{"formula": "MnI2", "case": "sheet", "xc": "MACE-MPA-0 (machine-learned potential)", "remark": "without LO-TO splitting", "highest-frequency Γ mode without LO–TO splitting [cm^-1]": 185}
{"formula": "MoSSe", "case": "sheet", "xc": "LDA", "remark": "without LO-TO splitting", "highest-frequency Γ mode without LO–TO splitting [cm^-1]": 399}
{"formula": "Ca2IrO4", "sg": "Cmce, No. 64", "xc": "MACE-MPA-0 (machine-learned potential)", "remark": "without LO-TO splitting", "highest-frequency Γ mode without LO–TO splitting [cm^-1]": 664}
{"formula": "CuAlC2O6", "sg": "R-3, No. 148", "case": "+1.5% biaxial strain parallel to (0001)", "xc": "MACE-MPA-0 (machine-learned potential)", "remark": "without LO-TO splitting", "highest-frequency Γ mode without LO–TO splitting [cm^-1]": 1341}
{"formula": "beta-Si3N4", "sg": "P6_3/m, No. 176", "xc": "PBEsol", "remark": "without LO-TO splitting", "highest-frequency Γ mode without LO–TO splitting [cm^-1]": 1040, "experiment": "highest zone-centre phonon 1047 cm⁻¹ (Raman)"}
{"formula": "BN", "sg": "Fmm2, No. 42", "case": "under biaxial strain of +4.5% in the (010) plane, other dimensions fixed", "xc": "rev-vdW-DF2", "remark": "without LO-TO splitting", "highest-frequency Γ mode without LO–TO splitting [cm^-1]": 1111, "experiment": "unstrained BN (hexagonal, P63/mmc): highest zone-centre phonon 1370 cm⁻¹ (Lorentz oscillator parameters from literature infrared data)"}
{"formula": "MgZnO2", "sg": "R-3m", "case": "-3% uniaxial strain along [0001]", "xc": "PBEsol", "remark": "without LO-TO splitting", "highest-frequency Γ mode without LO–TO splitting [cm^-1]": 545}
{"formula": "wurtzite ZnS", "sg": "P6_3mc, No. 186", "case": "+2.4% biaxial strain parallel to (0001)", "xc": "PBE", "remark": "without LO-TO splitting", "highest-frequency Γ mode without LO–TO splitting [cm^-1]": 315, "experiment": "unstrained ZnS (F-43m): highest zone-centre phonon 278 cm⁻¹ (at 16 K, by Raman scattering)"}
{"formula": "hcp Fe", "sg": "P63/mmc", "xc": "r2SCAN", "remark": "doubtful; without LO-TO splitting", "highest-frequency Γ mode without LO–TO splitting [cm^-1]": 336}
{"formula": "LiSbOS", "sg": "R3m", "xc": "SevenNet-l3i5 (machine-learned potential)", "remark": "without LO-TO splitting", "highest-frequency Γ mode without LO–TO splitting [cm^-1]": 316}
{"formula": "Rb4AgCl5", "sg": "Immm, No. 71", "xc": "PET-OMat-S (machine-learned potential)", "remark": "without LO-TO splitting", "highest-frequency Γ mode without LO–TO splitting [cm^-1]": 166}
{"formula": "FeCoB", "sg": "Cm", "xc": "PET-OMat-S (machine-learned potential)", "remark": "without LO-TO splitting", "highest-frequency Γ mode without LO–TO splitting [cm^-1]": 547}
{"formula": "WMoTe4", "sg": "P-6m2", "xc": "LDA", "remark": "without LO-TO splitting", "highest-frequency Γ mode without LO–TO splitting [cm^-1]": 295}
{"formula": "SnSi3O8", "sg": "C2", "xc": "rigid-ion Morse (force field)", "remark": "without LO-TO splitting", "highest-frequency Γ mode without LO–TO splitting [cm^-1]": 1057}
{"formula": "CdCl2-type NiCl2", "sg": "R-3m, No. 166", "case": "at 3 GPa", "xc": "LDA", "remark": "without LO-TO splitting", "highest-frequency Γ mode without LO–TO splitting [cm^-1]": 301}
{"formula": "ordered In0.5Ga0.5S", "sg": "P-6m2, No. 187", "xc": "PBE+D3(BJ)", "remark": "without LO-TO splitting", "highest-frequency Γ mode without LO–TO splitting [cm^-1]": 330}
{"formula": "LuGaO3", "sg": "P3m1, No. 156", "case": "-2.4% biaxial strain parallel to (0001)", "xc": "PBEsol", "remark": "without LO-TO splitting", "highest-frequency Γ mode without LO–TO splitting [cm^-1]": 704}
{"formula": "ordered Mg0.75Zn0.25S", "sg": "Pm-3m, No. 221", "xc": "PET-OMat-S (machine-learned potential)", "remark": "without LO-TO splitting", "highest-frequency Γ mode without LO–TO splitting [cm^-1]": 301}
{"formula": "ordered Zr0.75Ti0.25N", "sg": "P4/mmm, No. 123", "case": "under biaxial strain of +1.5% in the (001) plane, other dimensions fixed", "xc": "PET-MAD-S 1.6 (machine-learned potential)", "remark": "without LO-TO splitting", "highest-frequency Γ mode without LO–TO splitting [cm^-1]": 588}
{"formula": "CuLi2Sb", "sg": "Fm-3m, No. 225", "xc": "PBE+D4", "remark": "without LO-TO splitting", "highest-frequency Γ mode without LO–TO splitting [cm^-1]": 361}
{"formula": "NiAgAl3", "sg": "P3m1, No. 156", "xc": "SevenNet-l3i5 (machine-learned potential)", "remark": "without LO-TO splitting", "highest-frequency Γ mode without LO–TO splitting [cm^-1]": 348}
{"formula": "TiTa2Al9", "sg": "Fmmm, No. 69", "case": "under biaxial strain of +1.5% in the (001) plane, other dimensions fixed", "xc": "EAM (force field)", "remark": "without LO-TO splitting", "highest-frequency Γ mode without LO–TO splitting [cm^-1]": 299}
{"formula": "TaMo", "sg": "Cmmm, No. 65", "case": "+1.5% biaxial strain parallel to (100)", "xc": "PBE", "remark": "without LO-TO splitting", "highest-frequency Γ mode without LO–TO splitting [cm^-1]": 206}
{"formula": "zinc-blende TaN", "sg": "F-43m", "xc": "LDA", "remark": "doubtful; without LO-TO splitting", "highest-frequency Γ mode without LO–TO splitting [cm^-1]": 446}